DFT results

crystal  space group  system  method  remark  result  experimental value
hexagonal Pd2LaGe3  #191  -  PBEsol  -  formation energy from the elements -0.64 eV per atom  -
T′-La2PdO4  I4/mmm  at 2 GPa  r²SCAN  -  volume change -1.435 %  -
tetragonal CuLa2S4  #139  -  SevenNet-0 (machine-learned potential)  -  formation energy from the elements -1.57 eV per atom  -
trigonal Zn2CdMgS4  #156  40% unlike-species pairs, P3m1 ordering  r²SCAN  -  unit-cell edge length a 3.936 Å; c-axis lattice parameter 12.96 Å; density 3.779 g/cm3; nearest-neighbor distance averaged over all atoms 2.376 Å  -
rhombohedral Li2Sb2O3Te3  #146  ε_[0001] = -1%, uniaxial  PBEsol  -  mean transverse normal strain 0.234 %  -
monoclinic Ni7Pd  #10  biaxially strained by +3% in the (001) plane, cell otherwise fixed  PBEsol  -  average DOS within approximately ±0.2 eV of the Fermi level 1.744 states/eV per atom; degree of spin polarisation around EF -80.21 %; max. atomic spin moment ms 0.695 μB; E_strained − E_unstrained 28.95 meV atom⁻¹; average in-plane normal stress (+ tensile, − compressive) 13.15 GPa  -
TiTaCo2Si2  Pmn21  +1% uniaxial strain along [001]  PBEsol  -  average DOS within approximately ±0.4 eV of the Fermi level 0.648 states/eV per atom; E_strained − E_unstrained 1.116 meV atom⁻¹; uniaxial stress (tension positive) 2.802 GPa  -
Sc2Al3B3N8  Pm  at 8 GPa  r²SCAN  doubtful  me* 1.60 m_e  -
2H-WSe2  P63/mmc  +0.8% uniaxial strain along [1-100]  MACE-MPA-0+D3(BJ) (machine-learned potential)  -  volume 20.7 A^3/atom  unstrained WSe2 (P63/mmc): volume = 20.26 Å³/atom (diffraction)
orthorhombic Co5Fe6V  #65  +6.75% [100]/[010] shear strain  WC  doubtful  total magnetic moment per atom 1.93 μB/atom  -
Mg3ZnO4  R-3m  -1% uniaxial strain along [11-20]  MACE-MPA-0 (machine-learned potential)  -  lowest zone-centre optic mode frequency (negative when imaginary) 111.7 1/cm  -
rhombohedral ordered Sn0.125Si0.875C  #160  -  optB88-vdW  -  calculated band gap Eg 0.90 eV  -
Cu3VO4  I-42m  at 4 GPa  PBE  -  unit-cell edge length a 4.546 Å; c-axis lattice parameter 8.946 Å; density 5.489 g/cm3; nearest-neighbor distance averaged over all atoms 1.868 Å; shortest O–neighbor distance in the first coordination shell 1.772 Å; maximum first-shell bond length around oxygen 1.772 Å  -
monoclinic CuW2Ti2  #8  +2% [010] uniaxial strain, lateral dimensions fixed  EAM (force field)  doubtful: it relaxed to a cell whose proportions differ from the given one's by over 8%  E_strained − E_unstrained 5.504 meV atom⁻¹; uniaxial stress (tension positive) 5.512 GPa  -
Pb2PdHgO4  P4/mmm  -  SevenNet-0 (machine-learned potential)  -  formation energy from the elements -0.61 eV per atom  -
Ni2ReO6  P42/mnm  -  PBE+U  -  max. atomic spin moment ms 1.660 μB  -
Fe2P-type BaCl2  -  ε_[0001] = -2%, uniaxial  PBEsol  -  unit-cell edge length a 8.066 Å; c-axis lattice parameter 4.510 Å; density 4.082 g/cm3; nearest-neighbor distance averaged over all atoms 3.131 Å; shortest Ba–neighbor distance in the first coordination shell 3.038 Å; maximum first-shell bond length around barium 3.322 Å  unstrained BaCl2 (Pnma): density = 3.86 g/cm³ (anhydrous); unstrained BaCl2 (hexagonal, P-62m): a = 8.113, c = 4.675 Å
NaCl-type ScSe  -  -  PBE  -  unit-cell edge length a 5.481 Å; density 5.000 g/cm3; nearest-neighbor distance averaged over all atoms 2.740 Å; shortest Se–neighbor distance in the first coordination shell 2.740 Å; maximum first-shell bond length around selenium 2.740 Å  a = 5.398 Å (NaCl type, 298 K)
PbZnSe2  P3m1  -  LDA (VWN)  -  calculated Eg^dir 1.255 eV  -
monoclinic ordered Si0.5Ge0.125Sn0.375  #3  -  PBEsol  -  volume 25.3 A^3/atom  -
FeMnI4  -  sheet  PBEsol  not the ground state  nearest-neighbor distance averaged over all atoms 2.800 Å; separation of the outermost nuclei along the surface normal 3.260 Å; unit-cell edge length a 3.985 Å; b-axis lattice constant 6.935 Å; average nearest-neighbor distance at the 3-coordinate I site 2.816 Å  -
WS2  P63/mmc  at 3 GPa  MACE-MPA-0+D3(BJ) (machine-learned potential)  -  volume 17.1 A^3/atom  WS2 (P63/mmc) at ambient pressure: volume = 17.68 Å³/atom (diffraction)
trigonal ordered MoS1.5Se0.5  #156  +3.6% [11-20]/[0001] shear strain  PET-OMAD-S+D3(BJ) (machine-learned potential)  without LO-TO splitting  highest phonon wavenumber at q = 0 (without LO–TO splitting) 461 1/cm  -
hexagonal LuYO3  #194  -3.6% [0001] uniaxial strain, lateral dimensions fixed  PBEsol  -  calculated band gap Eg 2.99 eV  -